{"compound": "AlB2-type lutetium diboride", "system": "-1% biaxial strain in the (0001) plane", "method": "PBEsol", "mean atomic volume [Å3/atom]": 10.7, "measured": "unstrained LuB2 (P6/mmm): volume = 11.26 Å³/atom (diffraction)"}
{"compound": "SiHfS₄", "space_group": "Cmmm", "method": "PBEsol", "mean atomic volume [Å3/atom]": 19.3}
{"compound": "YScAlN₃", "space_group": "Amm2", "system": "at 12 GPa", "method": "r2SCAN", "mean atomic volume [Å3/atom]": 11.3}
{"compound": "MgBi₂CrO₆", "space_group": "R3", "method": "PBE+U", "mean atomic volume [Å3/atom]": 12.7}
{"compound": "SnSi₃CGe₃", "space_group": "Pmm2", "system": "-2.4% biaxial strain in the (001) plane", "method": "PET-OMAD-S (machine-learned potential)", "mean atomic volume [Å3/atom]": 18.6}
{"compound": "trigonal tellurium", "system": "+1.2% uniaxial strain along [0001]", "method": "r2SCAN", "mean atomic volume [Å3/atom]": 36.0, "measured": "unstrained Te (P3121): volume = 34.00 Å³/atom (diffraction)"}
{"compound": "TaNb3N4", "space_group": "P-6m2", "system": "+0.75% uniaxial strain along [0001]", "method": "PBEsol", "mean atomic volume [Å3/atom]": 10.7}
{"compound": "TaNbGe₂Si₂", "space_group": "Cm", "method": "PET-OMAD-S (machine-learned potential)", "mean atomic volume [Å3/atom]": 15.2}
{"compound": "MgZnSi₂N₄", "space_group": "Pc", "method": "PET-MAD-S 1.6+D3(BJ) (machine-learned potential)", "mean atomic volume [Å3/atom]": 10.3}
{"compound": "Nb₂MoGe₂Si₄", "space_group": "Cm", "method": "PBEsol", "mean atomic volume [Å3/atom]": 14.8}
{"compound": "GaAlSb₂", "space_group": "Pm", "system": "-1.6% uniaxial strain along [010]", "method": "CHGNet 0.3.0 (machine-learned potential)", "mean atomic volume [Å3/atom]": 29.7}
{"compound": "simple cubic arsenic", "method": "LDA", "mean atomic volume [Å3/atom]": 19.2, "measured": "As (R-3m): volume = 21.30 Å³/atom (4 K, diffraction)"}
{"compound": "InAlO₃", "space_group": "R3c", "system": "-1% biaxial strain in the (0001) plane", "method": "PBE", "mean atomic volume [Å3/atom]": 10.4}
{"compound": "Sn2GeSi3N8", "space_group": "C2", "method": "PBE", "mean atomic volume [Å3/atom]": 11.8}
{"compound": "In₂Sb₂PAs₃", "space_group": "Pmm2", "method": "SevenNet-l3i5 (machine-learned potential)", "mean atomic volume [Å3/atom]": 24.8}
{"compound": "scandium orthoniobate (ScNbO₄)", "space_group": "P4̄m2", "system": "at 10 GPa", "method": "BLYP", "mean atomic volume [Å3/atom]": 10.6}
{"compound": "ZrSi₂N₄", "space_group": "Cc", "method": "GFN1-xTB (tight binding)", "mean atomic volume [Å3/atom]": 11.7}
{"compound": "PtPd₅Ge₂Si", "space_group": "Pm", "method": "PET-OMat-S (machine-learned potential)", "mean atomic volume [Å3/atom]": 15.2}
{"compound": "Ti₄HfCN₄", "space_group": "R3m", "system": "-1% uniaxial strain along [11-20]", "method": "PBE", "mean atomic volume [Å3/atom]": 10.1}
{"compound": "Ba₂SnTiO₆", "space_group": "P4/mmm", "system": "at 4 GPa", "method": "PET-MAD-S 1.6+D3(BJ) (machine-learned potential)", "mean atomic volume [Å3/atom]": 13.0}
{"compound": "Al₂BiSb", "space_group": "P4̄m2", "method": "PBE", "mean atomic volume [Å3/atom]": 31.7}
{"compound": "InGa₂Al₃Sb₆", "space_group": "Pm", "method": "MACE-MPA-0 (machine-learned potential)", "mean atomic volume [Å3/atom]": 30.8}
{"compound": "Si3Ge5", "space_group": "P-43m", "method": "SCAN", "mean atomic volume [Å3/atom]": 21.6}
{"compound": "indium gallium zinc oxide (InGaZnO₄)", "space_group": "R3m", "system": "+3% uniaxial strain along [0001]", "method": "CHGNet 0.3.0 (machine-learned potential)", "mean atomic volume [Å3/atom]": 12.3}